{"formula": "BaBAsO5", "sg": "P3_221, trigonal", "xc": "r2SCAN", "volume [Å^3/atom]": 13.8, "expt.": "BaBAsO5 (P31): volume 13.54 Å³/atom (diffraction)"}
{"formula": "TiTaGe4", "sg": "F222, orthorhombic", "xc": "r2SCAN", "volume [Å^3/atom]": 16.0}